First-principles data

Hf3NbC4 (#221) was studied in DFT (LDA), where its atomic volume equals 12 A^3/atom. SnGeO4 (Cmmm) (+2.4% uniaxial strain along [010]) was studied in DFT (PBE), where its atomic volume equals 11 A^3/atom. Within EAM (force field), TiCoPtAl (Pmmm) (remark: doubtful: it relaxed to a cell whose proportions differ from the given one's by over 8%) is found to have an atomic volume of 15 A^3/atom. Experiment gives unstrained MgO (Fm-3m) a volume of 9.44 Å³/atom (diffraction). magnesia (#225) (+1.5% biaxial strain in the (111) plane) was studied in DFT (r2SCAN), where its atomic volume equals 10 A^3/atom.